Calculated properties

At the HSE level, Ca2ZnP2 (space group Pmmn) shows a calculated electronic band gap of 1.18 eV. At the r²SCAN+rVV10 level, Li10AuN3 (space group Pmmm) shows a net magnetic moment μ of 0.00 Bohr magnetons per atom. According to r²SCAN+rVV10, PNCl2 (space group Cmc21) has an atomic volume of 22.7 A^3/atom. Experiment gives PNCl2 (Pnma) a volume of 22.48 Å³/atom (120 K, diffraction). At the r²SCAN level, Pb3Ti2O7 (space group Imm2) shows a formation energy per atom of -2.29 eV atom⁻¹. At the r²SCAN level, ThPd5 (space group P-62m) shows an atomic volume of 17.4 A^3/atom. At the r²SCAN+D4 level, LuHS (space group P-6m2) shows an electron effective mass m* of 0.30 m_e. According to r²SCAN, ZnBe4Se5 (space group Imm2) has a mass per unit volume of 4.52 g/cm^3, a signed distance to the hull of all other phases (positive above) of 15 meV/atom and a cohesive energy of the solid of 3.84 eV atom⁻¹. At the r²SCAN level, TaH2 (space group Fm-3m) shows an atomic volume of 7.6 A^3/atom. At the r²SCAN+rVV10 level, NaSnBr3 (space group P31c) (remark: without LO-TO splitting) shows a highest phonon wavenumber at q = 0 (without LO–TO splitting) of 199 cm⁻¹. According to GGA-PBEsol, ordered Zr0.25Ti0.75H (space group Pmmm) has a mass per unit volume of 4.76 g/cm^3 and an electronic DOS g(EF) of 0.58 per eV per atom. At the GGA-PBEsol level, LiScSiAs (space group P4/nmm) shows an atomic volume of 16.5 A^3/atom. At the r²SCAN+rVV10 level, LiInTe2 (space group R-3m) shows an atomic volume of 26.9 A^3/atom.